{"formula": "cubic GaPdV", "sg": "#216", "xc": "DFT-r2SCAN", "average volume per atom [A^3/atom]": 16.4}
{"formula": "CaBiBr2", "sg": "R-3m", "xc": "DFT-HSE06", "computed energy gap [eV]": 1.10}
{"formula": "rhombohedral ordered Cs0.5Li0.5LuSe2", "sg": "#166", "xc": "an optimally tuned hybrid (PBE-based)", "SR exact-exchange weight from optimal tuning [%]": 35.4, "⟨r²⟩ − ⟨r⟩² of the Wannier function used for tuning [Å²]": 2.53}
{"formula": "orthorhombic vanadium(III) oxide chloride (VOCl)", "sg": "#59", "xc": "DFT-PBE", "average volume per atom [A^3/atom]": 18.8, "experimental value": "volume 16.44 Å³/atom (diffraction)"}
{"formula": "monoclinic magnesium oxalate (MgC2O4)", "sg": "#14", "xc": "DFT-PBE", "average volume per atom [A^3/atom]": 10.8}
{"formula": "rhombohedral Ni2Sr3O6", "sg": "#167", "xc": "r2SCAN+U", "crystal density [g/cc]": 5.65, "E_compound − E_competing phases [meV per atom]": -8}
{"formula": "orthorhombic MnCoSr2O5", "sg": "#26", "xc": "DFT-r2SCAN", "computed smallest direct band-gap energy Eg,dir [eV]": 0.60}
{"formula": "monoclinic lithium metasilicate (Li2SiO3)", "sg": "#12", "xc": "DFT-PBE", "crystal density [g/cc]": 3.21, "E_compound − E_competing phases [meV per atom]": 95, "cohesive energy per atom [eV atom⁻¹]": 5.30, "experimental value": "Li2SiO3 (Cmc21): density 2.52 g/cm³"}
{"formula": "LiCo(CO3)2", "sg": "R-3", "xc": "DFT-r2SCAN", "formation energy [eV atom⁻¹]": -1.56}
{"formula": "RuRh2Pt", "sg": "I-4m2", "xc": "DFT-r2SCAN", "net spin moment [μB/atom]": 0.00}
{"formula": "tetragonal ordered Hf0.25Zr0.75O2", "sg": "#121", "xc": "DFT-r2SCAN", "crystal density [g/cc]": 7.14, "E_compound − E_competing phases [meV per atom]": 30, "cohesive energy per atom [eV atom⁻¹]": 7.57}
{"formula": "tetragonal AgBrF4", "sg": "#140", "xc": "DFT-r2SCAN", "average volume per atom [A^3/atom]": 15.2}